[HSE] LaOI (space group P4/nmm): calculated band gap = 4.56 eV; vs experimental value: optical gap = 4.82 eV (powder, diffuse reflectance edge)
[GGA-PBE] IrRh5, (100)-oriented film, approximately 13 Å thick, {111} in cubic notation: calculated band gap = 0.00 eV
[HSE06@PBE] Al2PSb(11-20) slab (space group P3m1), 8.2 Å thick film: calculated band gap = 1.83 eV
[HSE06@PBE] tetragonal rutile SnO2: calculated band gap = 2.38 eV; vs experimental value: band gap = 3.5 eV (rutile)
[HSE] tetragonal perovskite SrZrO3: calculated band gap = 5.17 eV
[HSEsol] zinc-blende CdS(110) slab (space group F-43m), 16.5 Å thick film: calculated band gap = 2.24 eV; vs experimental value: bulk CdS (zincblende, F-43m): band gap = 2.4 eV (300 K, direct)
[r²SCAN] Ir2P (space group Fm-3m): calculated band gap = 0.00 eV
[GLLB-SC] NaAgO (space group I4/mmm): calculated band gap = 2.88 eV
[HSE] MoSn2 (space group P6222) (remark: doubtful: the step to a band edge, which was taken from another method's bands, may not hold here): calculated band gap = 0.78 eV
[PBE0] Ba2GaVO6 (space group Fm-3m): calculated band gap = 3.58 eV
[DFT-LDA] AlSe (space group C2/m): calculated band gap = 1.13 eV
[GGA-PBEsol] NiZnAs2Te2(100) slab (space group Pmn21), 4.3 Å thick film: calculated band gap = 0.58 eV